Computed values

Within SevenNet-0 (machine-learned potential), orthorhombic SiSn in Imm2 (remark: without LO-TO splitting) is found to have a highest optical phonon frequency at Γ of 429 cm-1. trigonal AlAuS2 in P-3m1 was studied in LAK, where its electron effective mass m* equals 0.16 mₑ. Within PBE+D3, As2O2BrI in P4mm is found to have a lowest ω_opt(Γ) (< 0 if imaginary) of -128.9 cm-1. Within PBE, orthorhombic Mo2NbP4Ta in Imm2 (-0.8% biaxial strain in the (100) plane) is found to have an atomic volume of 15.1 Å^3/atom. Within PBE, orthorhombic perovskite BaO3Ti (-0.8% biaxial strain in the (001) plane) is found to have a theoretical smallest direct gap of 2.969 eV. When unstrained BaO3Ti (tetragonal, P4mm) is measured, the smallest direct gap is 3.13 eV (single crystal, 298 K, from k^2 extrapolation, optical absorption edge). Within LDA, trigonal C6GeSi5 in P3m1 (on the lattice of SnSi5C6) is found to have a mean nearest-neighbour distance of 1.923 angstrom and an average of the 4 shortest interatomic distances from the Ge site of 1.968 angstrom. LiCuO2 in R-3m was studied in PBEsol (remark: not the ground state), where its magnetization M equals 0.49 μB per atom. Within PBEsol, cubic MnSnTi2 in Fm-3m (remark: doubtful) is found to have an E_form of -0.14 eV per atom. tetragonal AgInO in P4/mmm (at 2.5 GPa) was studied in PBE, where its average Fermi velocity equals 4.778 10⁵ m/s. B2 CoAl in Pm-3m was studied in LDA, where its atomic volume equals 11.0 Å^3/atom. cubic BaO3Zr (+1.5% biaxial strain in the (001) plane) was studied in PET-MAD-S 1.6+D3(BJ) (machine-learned potential), where its atomic volume equals 15.1 Å^3/atom. In the lab, unstrained BaO3Zr (Pm-3m) shows a volume of 14.73 Å³/atom (diffraction). Within PBEsol, Zn2SeTe in R3m (+2% uniaxial strain along [0001]) is found to have a mean transverse normal strain of -0.476 %. trigonal MoN2Nb in P-3m1 was studied in PBE (remark: without LO-TO splitting), where its highest optical phonon frequency at Γ equals 580 cm-1. Within MACE-MPA-0+D3(BJ) (machine-learned potential), TaNbSe5 in P1 is found to have a G_VRH of 18.33 GPa, an aggregate Young's modulus Y (VRH) of 47.75 GPa, a polycrystalline Poisson's ratio ν (Hill average) of 0.303, an isotropic aggregate VP of 3.206 km/s, an isotropic aggregate VS of 1.705 km/s and an elastic-constant Debye temperature TD of 193.6 K. Within r²SCAN, monoclinic GeS6SiSn in Cc (-2% biaxial strain in the (001) plane) is found to have an energy relative to the unstrained structure of 2.650 meV atom⁻¹ and a ⟨σ∥⟩ (tension positive) of -0.808 GPa. Within PBE, rhombohedral GeO6SnZn2 in R3 (+2% biaxial strain in the (0001) plane) is found to have a cell parameter a of 5.319 angstrom, a cell parameter along the c axis of 13.90 angstrom, a theoretical density of 6.117 g/cm^3, a mean nearest-neighbour distance of 1.989 angstrom, a distance from zinc to the closest atom in its first coordination shell of 2.019 angstrom and a maximum first-shell bond length around zinc of 2.299 angstrom. α-LiAlO2 in R-3m (-2.4% biaxial strain in the (0001) plane) was studied in HSE06, where its theoretical electronic band gap equals 8.91 eV. SnVN2F2 in Pm was studied in PBEsol (remark: doubtful), where its electronic DOS in a window of about ±0.2 eV centered on the Fermi energy equals 0.121 states/eV per atom and its spin polarisation near the Fermi level equals 83.32 %. Within LDA, LiBiO3 in R-3 is found to have a harmonic average of the effective mass of holes over crystal directions of 2.845 mₑ. monoclinic O4SiZr in P2/c was studied in PBEsol+U, where its theoretical electronic band gap equals 3.42 eV. In the lab, O4SiZr (body-centred tetragonal, I41/amd) shows a band gap of 6.5 eV (approximate). hexagonal GaInSe2 in P-6m2 was studied in LDA, where its lowest ω_opt(Γ) (< 0 if imaginary) equals 12.84 cm-1. trigonal Cu2InO4Sc in P-3m1 (-1% uniaxial strain along [1-100]) was studied in MACE-MPA-0+D3(BJ) (machine-learned potential), where its atomic volume equals 13.3 Å^3/atom. Within PBEsol, GeBiInTe4 in I-4m2 (remark: doubtful) is found to have an electronic DOS in a window of about ±0.2 eV centered on the Fermi energy of 0.419 states/eV per atom. cubic Ag2Se in Fm-3m was studied in PBE (remark: doubtful: it includes the strain energy of another functional's geometry), where its E_form equals 0.01 eV per atom. As measured, Ag2Se (P212121) has a formation enthalpy of -38 kJ/mol, or -0.131 eV/atom (298 K). In2BiF in P4/nmm (-0.8% biaxial strain in the (001) plane) was studied in PBE+D3(BJ), where its cell parameter a equals 4.040 angstrom, its theoretical density equals 7.543 g/cm^3, its mean nearest-neighbour distance equals 2.797 angstrom, its distance from fluorine to the closest atom in its first coordination shell equals 2.468 angstrom and its maximum first-shell bond length around fluorine equals 2.468 angstrom. Within PBE, orthorhombic GaTa in Cmmm (-1.5% uniaxial strain along [010]) is found to have an electronic DOS in a window of about ±0.2 eV centered on the Fermi energy of 0.379 states/eV per atom, an average Fermi velocity of 5.681 10⁵ m/s, an energy relative to the unstrained structure of 1.590 meV atom⁻¹ and a uniaxial tensile stress (negative in compression) of -1.791 GPa. Within PBEsol, monoclinic C4Ta2TiV in P2/m is found to have a cell parameter a of 5.290 angstrom, a lattice parameter b of 3.075 angstrom, a cell parameter along the c axis of 5.333 angstrom, a theoretical density of 10.34 g/cm^3, a mean nearest-neighbour distance of 2.154 angstrom and an interaxial angle β in the conventional cell of 109.6 °. Within PET-MAD-S 1.6 (machine-learned potential), Sn2Ge3 in Cm is found to have an E_form of 0.04 eV per atom. trigonal CGe2Si2Sn in P3m1 was studied in PBEsol, where its E_form equals 0.46 eV per atom. trigonal AgCo2 in P-3m1 (on the lattice of RhCo2) was studied in PBE, where its lowest ω_opt(Γ) (< 0 if imaginary) equals 85.74 cm-1. GeSi9 in I-4 (on the lattice of SnSi9) was studied in PBE, where its static k value equals 13.7. monoclinic InN2Sc in C2/m was studied in RPBE, where its theoretical electronic band gap equals 1.85 eV.